DFT results

MACE-MPA-0 (machine-learned potential) gives WCaSrBaO6 (I-4) a frequency of the highest optical mode at Γ in the computed cell of 778.5 cm⁻¹.
EAM (force field) gives Pd3Ag (C2/m) a frequency of the highest optical mode at Γ in the computed cell of 212.6 cm⁻¹.
DFT (r2SCAN) predicts that wurtzite ZnSe (P63mc) has a frequency of the highest optical mode at Γ in the computed cell of 213.6 cm⁻¹.
DFT (r2SCAN) predicts that MnNaSb (P4/nmm) (-1% strain applied along the [100] axis) has a frequency of the highest optical mode at Γ in the computed cell of 208.1 cm⁻¹, a maximum atom-resolved spin moment of 4.393 Bohr magnetons, a strain energy per atom of 0.472 meV per atom and a stress along the uniaxial loading direction (positive for tension) of -0.573 GPa. Experiment gives unstrained MnNaSb (P4/nmm) an ordered moment of 4.08 μB (for Mn, at 24 K, by neutron diffraction).
SevenNet-0 (machine-learned potential) predicts that Ac4N2O2BrCl (C222) has a frequency of the highest optical mode at Γ in the computed cell of 493.9 cm⁻¹.
DFT (PBEsol) gives Cd2SO (P-4m2) a frequency of the highest optical mode at Γ in the computed cell of 399.9 cm⁻¹.
rigid-ion Morse (force field) gives cubic barium metastannate (Pm-3m) a frequency of the highest optical mode at Γ in the computed cell of 817.6 cm⁻¹.
hybrid DFT (HSE06) gives ordered Cs0.5K0.5MgSb0.5As0.5 (Imm2) a frequency of the highest optical mode at Γ in the computed cell of 296.5 cm⁻¹ and a CsKMg2Sb2–CsKMg2As2 mixing energy (P4mm endmembers as reference) of 8.325 meV per atom.